Simulation summary

- In$_{4}$NAs$_{3}$ (R3m, No. 160), (0001) biaxial strain, ε = -1.6%: DFT-PBEsol atomic volume 24 Å³ per atom
- CsNaS (R-3m, No. 166): DFT-r2SCAN atomic volume 35 Å³ per atom; vs lab value: CsNaS (P4/nmm): volume 30.43 Å³/atom (diffraction)